Relaxed structures from a DFT study of K on B's site in BN (F-43m)

They can include metastable forms and reference structures, such as a clean host or a free molecule. Learned potentials proposed many of the starting structures, and made any amorphous part.

A periodic cell (B63KN64, charge -1, net moment 1 μB), relaxed in HSE06 with forces of up to 0.29 eV/Å left:
128
Lattice="-7.2194 0 7.2194 0 7.2194 7.2194 -7.2194 7.2194 0" pbc="T T T"
B -1.806 3.605 1.799
B -3.616 5.415 1.799
N -2.708 2.701 2.698
N -4.52 4.513 2.698
N -6.324 6.334 2.694
N -8.106 8.116 2.694
B -1.806 1.799 3.603
B -3.615 3.606 3.604
B -0.003 3.62 3.621
B -5.423 5.415 3.603
B -1.805 5.416 3.61
B -7.218 7.222 3.605
B -3.601 7.217 3.621
B -5.402 9.039 3.639
N -4.519 2.702 4.508
N -6.32 4.512 4.508
N -2.714 4.508 4.504
N -8.123 6.317 4.509
N -4.519 6.312 4.507
N -9.928 8.121 4.508
N -6.315 8.125 4.513
N -8.128 9.922 4.507
B -3.615 1.799 5.412
B -5.422 3.606 5.413
B -1.806 3.61 5.414
B -7.221 5.413 5.412
B -3.612 5.415 5.414
B -9.028 7.22 5.412
B -5.415 7.217 5.414
B -7.223 9.025 5.414
B -3.615 9.027 5.41
B -5.414 10.826 5.41
N -6.32 2.701 6.327
N -8.122 4.512 6.316
N -4.519 4.51 6.309
N -9.928 6.318 6.316
N -6.32 6.316 6.314
N -2.721 6.313 6.312
N -11.739 8.121 6.327
N -8.124 8.12 6.314
N -4.518 8.121 6.311
N -9.93 9.922 6.309
N -6.32 9.922 6.312
N -8.128 11.719 6.312
B -7.216 3.606 7.221
B -3.603 3.618 7.216
B -9.027 5.413 7.219
B -5.415 5.413 7.217
B -10.835 7.225 7.221
B -7.222 7.219 7.218
B -3.609 7.211 7.213
B -9.027 9.026 7.217
B -5.417 9.023 7.217
B -12.559 9.101 7.241
B -7.229 10.832 7.213
B -3.614 10.827 7.212
B -9.068 12.592 7.247
K -14.342 7.326 7.41
N -8.107 2.701 8.116
N -9.929 4.511 8.119
N -6.315 4.516 8.123
N -11.739 6.333 8.116
N -8.124 6.317 8.119
N -4.519 6.312 8.12
N -9.925 8.125 8.123
N -6.322 8.12 8.118
N -2.712 8.107 8.107
N -8.128 9.922 8.119
N -4.517 9.924 8.118
N -11.678 9.982 8.13
N -9.975 11.685 8.12
N -6.333 11.729 8.107
N -8.378 13.281 8.317
N -13.2 8.458 8.436
B -5.402 3.639 9.039
B -7.222 5.415 9.026
B -9.026 7.218 9.027
B -5.417 7.217 9.024
B -10.802 9.038 9.039
B -7.224 9.024 9.025
B -3.611 9.014 9.014
B -9.035 10.819 9.03
B -5.427 10.83 9.014
B -10.84 12.625 9.03
B -7.289 12.589 9.037
B -9.071 14.371 9.037
B -12.556 7.251 9.096
B -14.407 9.103 9.097
N -8.128 4.51 9.921
N -9.93 6.312 9.92
N -6.32 6.314 9.921
N -8.127 8.121 9.922
N -4.516 8.12 9.921
N -9.924 9.928 9.931
N -6.32 9.924 9.922
N -11.731 11.736 9.931
N -11.679 8.13 9.98
N -13.53 9.981 9.98
N -8.126 11.694 9.963
N -9.966 13.534 9.962
B -7.226 7.215 10.833
B -9.031 9.027 10.827
B -5.426 9.014 10.829
B -10.828 10.832 10.835
B -7.23 10.826 10.828
B -12.634 12.629 10.827
B -9.034 12.626 10.839
B -10.834 14.43 10.828
N -8.126 6.315 11.718
N -9.967 8.118 11.692
N -6.329 8.112 11.726
N -11.73 9.93 11.737
N -8.123 9.961 11.696
N -13.543 11.694 11.693
N -9.929 11.731 11.734
N -11.699 13.537 11.696
B -9.053 7.251 12.604
B -7.282 9.031 12.601
B -9.031 10.833 12.629
B -14.408 12.609 12.606
B -10.827 12.629 12.629
B -12.628 14.378 12.601
N -8.342 8.305 13.309
N -13.355 13.321 13.312
N -9.962 9.96 13.536
N -11.7 11.698 13.536
B -9.057 9.033 14.373
B -12.627 12.603 14.373

A periodic cell (B63KN64), relaxed in DD-RSH-CAM with forces of up to 0.46 eV/Å left:
128
Lattice="-7.2194 0 7.2194 0 7.2194 7.2194 -7.2194 7.2194 0" pbc="T T T"
K -7.221 7.217 0.551
N -2.705 2.704 2.691
N -4.515 4.514 2.691
N -6.329 6.327 2.685
N -8.111 8.11 2.685
B -1.808 1.807 3.6
B -3.61 3.609 3.598
B -5.413 5.411 3.6
B -7.22 7.219 3.608
N -4.512 2.707 4.496
N -6.317 4.514 4.498
N -2.708 4.511 4.496
N -8.124 6.315 4.505
N -4.516 6.315 4.497
N -9.924 8.121 4.498
N -6.316 8.122 4.505
N -8.123 9.923 4.497
B -3.607 1.803 5.398
B -5.416 3.612 5.398
B -1.805 3.605 5.397
B -7.218 5.412 5.409
B -3.614 5.414 5.397
B -9.026 7.221 5.41
B -5.414 7.216 5.409
B -7.222 9.025 5.409
N -6.308 2.716 6.303
N -8.118 4.513 6.309
N -4.514 4.512 6.3
N -9.925 6.32 6.31
N -6.317 6.316 6.308
N -2.72 6.305 6.303
N -11.721 8.131 6.303
N -8.122 8.121 6.308
N -4.515 8.117 6.31
N -9.926 9.924 6.3
N -6.321 9.924 6.31
N -8.133 11.719 6.302
B -5.334 1.884 7.176
B -7.208 3.614 7.208
B -3.61 3.609 7.198
B -1.886 5.333 7.176
B -9.023 5.415 7.214
B -5.415 5.413 7.211
B -10.824 7.23 7.208
B -7.22 7.218 7.215
B -3.615 7.206 7.208
B -9.025 9.024 7.211
B -5.417 9.022 7.214
B -7.232 10.823 7.208
N -8.101 2.709 8.11
N -9.925 4.513 8.113
N -6.311 4.516 8.117
N -11.729 6.337 8.11
N -8.121 6.317 8.114
N -4.518 6.31 8.116
N -9.922 8.127 8.117
N -6.319 8.119 8.113
N -2.712 8.1 8.111
N -8.128 9.921 8.117
N -4.514 9.924 8.113
N -11.684 9.973 8.128
N -9.974 11.683 8.127
N -6.338 11.727 8.11
N -13.232 8.425 8.288
N -8.427 13.231 8.288
B -9.021 3.612 9.014
B -5.401 3.638 9.031
B -10.826 5.417 9.014
B -7.219 5.417 9.022
B -3.64 5.4 9.031
B -9.021 7.22 9.022
B -5.419 7.217 9.022
B -10.8 9.037 9.031
B -7.221 9.019 9.022
B -3.614 9.02 9.015
B -9.039 10.798 9.031
B -5.418 10.824 9.015
B -7.178 1.915 9.074
B -1.916 7.177 9.074
B -12.524 7.259 9.074
B -7.261 12.522 9.073
N -8.121 4.512 9.919
N -9.926 6.317 9.918
N -6.317 6.315 9.919
N -8.123 8.122 9.919
N -4.514 8.12 9.918
N -9.925 9.923 9.931
N -6.319 9.924 9.918
N -11.734 11.733 9.931
N -11.686 8.135 9.963
N -13.522 9.972 9.964
N -8.137 11.685 9.963
N -9.973 13.521 9.963
B -7.215 3.627 10.839
B -9.017 5.421 10.825
B -5.417 5.415 10.831
B -10.811 7.223 10.839
B -7.22 7.218 10.83
B -3.628 7.215 10.838
B -9.023 9.021 10.831
B -5.423 9.016 10.825
B -10.829 10.828 10.836
B -7.224 10.81 10.838
B -12.62 9.037 10.853
B -9.039 12.619 10.852
N -8.12 6.318 11.719
N -9.946 8.119 11.709
N -6.32 8.118 11.718
N -11.729 9.928 11.735
N -8.121 9.946 11.708
N -13.539 11.712 11.709
N -9.929 11.728 11.735
N -11.712 13.537 11.707
B -9.018 7.251 12.616
B -10.828 9.024 12.63
B -7.254 9.016 12.616
B -12.634 10.83 12.631
B -9.025 10.826 12.631
B -14.406 12.641 12.617
B -10.831 12.632 12.63
B -12.64 14.404 12.615
N -8.25 8.247 13.381
N -13.409 13.41 13.381
N -9.948 9.946 13.535
N -11.712 11.71 13.535
B -9.03 9.027 14.375
B -10.829 10.828 14.427
B -12.63 12.629 14.375

A periodic cell (B63KN64), relaxed in DD-RSH-CAM with forces of up to 0.14 eV/Å left:
128
Lattice="-7.2194 0 7.2194 0 7.2194 7.2194 -7.2194 7.2194 0" pbc="T T T"
K -7.22 7.219 0.319
N -2.706 2.704 2.694
N -4.515 4.514 2.694
N -6.328 6.327 2.688
N -8.112 8.11 2.689
B -1.809 1.808 3.606
B -3.61 3.609 3.601
B -9.037 5.401 3.634
B -5.411 5.41 3.606
B -7.22 7.218 3.609
B -5.403 9.035 3.634
N -4.512 2.707 4.501
N -6.316 4.514 4.504
N -2.709 4.51 4.501
N -8.123 6.315 4.507
N -4.516 6.314 4.505
N -9.924 8.122 4.505
N -6.316 8.122 4.507
N -8.124 9.923 4.505
B -3.61 1.805 5.404
B -5.415 3.609 5.405
B -1.806 3.609 5.405
B -7.218 5.412 5.413
B -3.61 5.413 5.404
B -9.026 7.22 5.413
B -5.414 7.217 5.413
B -7.222 9.024 5.413
N -6.313 2.71 6.314
N -8.119 4.512 6.311
N -4.514 4.513 6.306
N -9.926 6.319 6.311
N -6.317 6.315 6.311
N -2.712 6.312 6.314
N -11.727 8.125 6.314
N -8.123 8.121 6.311
N -4.514 8.118 6.311
N -9.925 9.924 6.306
N -6.321 9.925 6.311
N -8.126 11.727 6.314
B -5.342 1.877 7.201
B -7.212 3.611 7.214
B -3.61 3.609 7.205
B -1.879 5.34 7.202
B -9.023 5.415 7.215
B -5.415 5.414 7.215
B -10.827 7.226 7.214
B -7.22 7.218 7.216
B -3.613 7.211 7.214
B -9.024 9.023 7.214
B -5.417 9.021 7.215
B -7.228 10.826 7.214
N -8.105 2.704 8.111
N -9.925 4.513 8.114
N -6.312 4.514 8.118
N -11.734 6.334 8.111
N -8.121 6.317 8.115
N -4.516 6.31 8.119
N -9.924 8.126 8.118
N -6.319 8.12 8.115
N -2.705 8.103 8.111
N -8.128 9.922 8.119
N -4.515 9.924 8.114
N -11.686 9.972 8.124
N -9.973 11.684 8.124
N -6.335 11.733 8.111
N -13.212 8.445 8.38
N -8.447 13.211 8.381
B -9.023 3.611 9.015
B -5.403 3.637 9.032
B -10.827 5.415 9.015
B -7.219 5.417 9.021
B -3.638 5.401 9.033
B -9.021 7.219 9.021
B -5.418 7.217 9.021
B -10.802 9.035 9.032
B -7.221 9.02 9.021
B -3.612 9.022 9.015
B -9.037 10.8 9.032
B -5.417 10.826 9.015
B -7.193 1.894 9.082
B -12.545 7.245 9.082
B -1.895 7.192 9.082
B -7.247 12.543 9.082
N -8.123 4.513 9.916
N -9.926 6.315 9.916
N -6.317 6.315 9.918
N -8.123 8.122 9.918
N -4.514 8.122 9.916
N -9.925 9.923 9.929
N -6.317 9.925 9.916
N -11.734 11.733 9.929
N -11.685 8.129 9.967
N -13.528 9.973 9.967
N -8.131 11.683 9.968
N -9.974 13.527 9.968
B -7.221 3.624 10.837
B -9.02 5.418 10.824
B -5.415 5.414 10.826
B -10.815 7.217 10.837
B -7.22 7.218 10.827
B -3.625 7.219 10.837
B -9.025 9.023 10.826
B -5.42 9.018 10.824
B -10.83 10.828 10.834
B -7.219 10.813 10.837
N -8.12 6.318 11.714
N -9.957 8.118 11.697
N -6.32 8.118 11.714
N -11.731 9.927 11.732
N -8.12 9.955 11.698
N -13.539 11.701 11.698
N -9.929 11.729 11.732
N -11.702 13.538 11.697
B -9.031 7.259 12.6
B -10.832 9.025 12.628
B -7.261 9.028 12.601
B -12.633 10.826 12.628
B -9.026 10.83 12.628
B -14.399 12.628 12.6
B -10.827 12.631 12.628
B -12.628 14.397 12.601
N -8.295 8.292 13.33
N -13.364 13.363 13.33
N -9.956 9.954 13.532
N -11.703 11.702 13.532
B -9.042 9.04 14.366
B -10.83 10.828 14.428
B -12.617 12.616 14.366

A periodic cell (B63KN64, charge +2, atomic moments summing to 1.7 μB), relaxed in r2SCAN with forces of up to 0.28 eV/Å left:
128
Lattice="-7.2194 0 7.2194 0 7.2194 7.2194 -7.2194 7.2194 0" pbc="T T T"
B -3.61 3.608 0.016
K -7.226 7.207 0.019
B -3.615 1.81 1.811
B -5.409 3.604 1.811
B -1.81 3.615 1.811
B -3.605 5.409 1.811
N -2.708 2.707 2.705
N -4.512 4.511 2.706
N -6.324 6.322 2.699
N -8.117 8.115 2.699
B -3.61 0.014 3.61
B -5.408 1.811 3.604
B -1.811 1.81 3.615
B -7.205 3.608 3.611
B -3.609 3.609 3.61
B -0.014 3.608 3.61
B -9.03 5.409 3.633
B -5.409 5.408 3.614
B -1.812 5.408 3.604
B -7.22 7.219 3.618
B -3.611 7.205 3.61
B -5.411 9.027 3.631
N -4.511 2.708 4.51
N -6.312 4.512 4.51
N -2.708 4.511 4.511
N -8.122 6.316 4.512
N -4.513 6.311 4.511
N -9.926 8.126 4.511
N -6.318 8.121 4.512
N -8.127 9.925 4.511
B -3.604 1.81 5.409
B -9.029 3.629 5.41
B -5.409 3.615 5.409
B -1.811 3.604 5.41
B -10.809 5.41 5.41
B -7.216 5.416 5.417
B -3.615 5.409 5.41
B -9.022 7.222 5.417
B -5.417 7.215 5.417
B -7.223 9.021 5.417
B -3.631 9.027 5.409
B -5.412 10.807 5.41
N -6.322 2.703 6.319
N -8.123 4.513 6.315
N -4.513 4.512 6.311
N -9.925 6.315 6.315
N -6.317 6.316 6.314
N -2.701 6.322 6.321
N -11.736 8.117 6.319
N -8.122 8.121 6.315
N -4.514 8.122 6.315
N -9.927 9.926 6.311
N -6.316 9.924 6.315
N -8.117 11.737 6.32
B -7.22 3.618 7.218
B -3.611 3.608 7.207
B -9.022 5.416 7.224
B -5.417 5.416 7.216
B -10.82 7.218 7.218
B -7.22 7.218 7.219
B -3.619 7.219 7.219
B -9.022 9.021 7.216
B -5.418 9.02 7.224
B -12.576 9.082 7.221
B -7.22 10.819 7.218
B -9.084 12.574 7.225
N -8.117 2.703 8.115
N -9.927 4.512 8.125
N -6.318 4.513 8.119
N -11.736 6.322 8.115
N -8.122 6.317 8.12
N -4.514 6.317 8.119
N -9.926 8.12 8.119
N -6.318 8.12 8.12
N -2.703 8.115 8.115
N -8.121 9.925 8.119
N -4.514 9.925 8.125
N -11.698 9.959 8.125
N -9.963 11.695 8.126
N -6.323 11.735 8.115
N -13.276 8.383 8.372
N -8.389 13.27 8.382
B -5.411 3.63 9.028
B -7.223 5.416 9.021
B -3.633 5.409 9.028
B -9.022 7.215 9.022
B -5.418 7.222 9.022
B -10.808 9.027 9.028
B -7.217 9.021 9.022
B -9.029 10.805 9.028
B -12.575 7.223 9.081
B -14.435 9.083 9.081
B -7.225 12.573 9.083
B -9.085 14.433 9.083
N -8.126 4.512 9.924
N -9.926 6.312 9.924
N -6.317 6.316 9.924
N -8.122 8.121 9.924
N -4.514 8.125 9.924
N -9.928 9.925 9.923
N -6.313 9.925 9.924
N -11.732 11.73 9.923
N -11.698 8.126 9.959
N -13.532 9.96 9.959
N -8.129 11.694 9.961
N -9.963 13.528 9.961
B -5.41 5.408 10.806
B -7.22 7.219 10.82
B -9.031 9.028 10.807
B -10.83 10.827 10.83
N -8.118 6.321 11.733
N -9.96 8.125 11.696
N -6.321 8.117 11.732
N -11.733 9.925 11.731
N -8.128 9.958 11.695
N -13.532 11.697 11.695
N -9.927 11.731 11.732
N -11.699 13.53 11.695
B -9.081 7.223 12.575
B -7.221 9.081 12.576
B -14.434 12.576 12.575
B -12.576 14.436 12.575
N -8.377 8.381 13.278
N -13.275 13.279 13.276
N -9.962 9.96 13.53
N -11.697 11.695 13.53
B -9.083 9.083 14.437
B -12.575 12.574 14.436
